Computed values

Q: What does r2SCAN+U+rVV10 give for CuGeO3 [P21/c] (remark: the magnetic order is undecided)?
A: The maximum magnetic moment on an individual atom is 0.71 μB, the spontaneous magnetization is 0.00 T and the E(lowest non-FM order) − E(FM) is 0.0 meV per magnetic atom.

Q: What does r2SCAN+rVV10 give for a neutral Se vacancy in GaSiSe3 [P-31m]?
A: The change in net magnetic moment per vacancy is 0.00 μB.

As measured, Os (P63/mmc) has a density of 22.61 g/cm³ (hexagonal) and a cohesive energy of 8.19 eV per atom (heat of sublimation).
Q: What does r2SCAN give for hexagonal close-packed Os?
A: The density ρ is 22.54 g/cm³, the ΔE vs. competing phases is 1 meV per atom, the cohesion energy is 8.12 eV atom⁻¹ and the DOS at EF is 0.58 per eV per atom.

Task: estimate the r2SCAN result for Lu₁₅GaO₁₆Se₈(120) surface [Cm].
Answer: surface energy γ 0.72 J m-2

In the lab, ZnSe (phase not stated) shows an electron mass of 0.16 m_e (4.2 K, photoluminescence).
Q: What does r2SCAN+rVV10 give for ZnSe [P63mc]?
A: The electron density-of-states effective mass is 0.13 m0, the m*_DOS,h is 1.62 m0, the minimum interband spacing to the next-higher band over near-edge electron states is 0.59 eV, the m*e along the lightest axis is 0.13 m0, the largest principal value of the conduction-band effective mass tensor is 0.13 m0 and the absolute CBM offset between spin channels is 0.00 eV.

Task: estimate the r2SCAN result for Ni₂TiSi [P6₃/mmc].
Answer: ΔHf -0.70 eV atom⁻¹

Q: What does r2SCAN give for Sc₂Ni₂Ge [C2/c]?
A: The ΔHf is -0.67 eV atom⁻¹.

Task: estimate the r2SCAN result for Fe₅RhAl₆ [P2/m].
Answer: shear modulus G 79 GPa and Young's modulus of elasticity 197 GPa

Q: What does r2SCAN give for a neutral missing Y atom in Gd₃YO₆ [Ia3̄]?
A: The change in net magnetic moment per vacancy is 1 μB.

Task: estimate the r2SCAN+rVV10 result for Ca₂Mg [Pnma] (spin polarisation off).
Answer: average volume per atom 35.0 Å^3/atom

Q: What does r2SCAN give for Sr₂AgIn₃ [Cm]?
A: The density ρ is 6.06 g/cm³, the ΔE vs. competing phases is 9 meV per atom, the cohesion energy is 2.81 eV atom⁻¹ and the DOS at EF is 0.50 per eV per atom.

Task: estimate the r2SCAN+rVV10 result for Ti₃ZnO [Pm3̄m].
Answer: bulk elastic modulus 156 GPa

Q: What does r2SCAN give for the (01-12) surface of MgSnO3 [R32]?
A: The valence band maximum below the vacuum level is 6.26 eV.

Task: estimate the r2SCAN result for Sc₇Ir₂S₂(013) surface [Imm2].
Answer: surface energy γ 1.12 J m-2

Task: estimate the r2SCAN result for interstitial Cl in SrNbO3 [Pnma] (remark: with the framework broken).
Answer: binding energy (BE) of one additional Cl atom -1.11 eV

Q: What does r2SCAN give for the (111) surface of Ta4NbGe3 [I4/mcm]?
A: The WF is 4.27 eV.

Q: What does r2SCAN give for a single zirconium impurity atom in Hf₂NbC₂ [C2/c]?
A: The dilute heat of solution of Zr is -0.42 eV, the solution energy of Zr referenced to its chemical potential at saturation is -0.11 eV and the volume change per Zr solute atom is 1.2 Å³.

Task: estimate the HSE06 result for Ba(O₂)₂ [C2/c].
Answer: calculated energy gap 0.22 eV

Task: estimate the r2SCAN result for Sr₇CaMn₄Fe₄O₂₄ [R3m].
Answer: density ρ 5.56 g/cm³, ΔE vs. competing phases 27 meV per atom, cohesion energy 5.29 eV atom⁻¹ and DOS at EF 0.07 per eV per atom

Q: What does r2SCAN+rVV10 give for AgB26N27 [Cm]?
A: The ΔHf is -1.24 eV atom⁻¹.

Task: estimate the r2SCAN+rVV10 result for TiRh₂Cu(111) surface [P4/mmm].
Answer: surface energy γ 2.52 J m-2

Q: What does r2SCAN+rVV10 give for ScOs₂ [Fd3̄m]?
A: The shear modulus G is 44 GPa and the Young's modulus of elasticity is 124 GPa.

When Gd2O2S (P-3m1) is measured, the optical gap is 4.6 eV (roughly, at an unstated temperature).
Q: What does HSE06 give for hexagonal Gd₂O₂S?
A: The calculated smallest direct gap is 4.31 eV and the calculated band gap including spin-orbit coupling is 4.03 eV.

Q: What does the study of a defect (r2SCAN, against HSE06's band edges, with one trapped carrier's self-interaction removed) give for a Br interstitial defect in ordered AlAs₀.₅P₀.₅ [P4̄m2]?
A: The E_form (mid-gap Fermi level, growth conditions favoring the defect) is 3.81 eV and the formation energy of the interstitial with the Fermi level at midgap, referenced to the pure element is 2.55 eV.